First-principles data

Crystal	Symmetry	Method	Cell volume per atom [Å³ per atom]	observed
Li5Bi2Fe3O10	P1	r2SCAN+U	11.1	-
ReTeSe	F-43m, no. 216	r2SCAN+rVV10	22.3	-
LaPdZnSi2	I-4m2, no. 119	r2SCAN	18.2	-
LaNi2Al5	Immm, no. 71	r2SCAN	17.0	-
Ba3MoN4	Pbca, no. 61	HSE06	21.5	-
stannite-type Cu2CdGeTe4	-	HSE06	28.9	-
cubic KY3F10	-	r2SCAN0	13.6	volume 13.74 Å³/atom (293 K, diffraction)
LiCuIn2Se4	I-4, no. 82	r2SCAN	25.3	-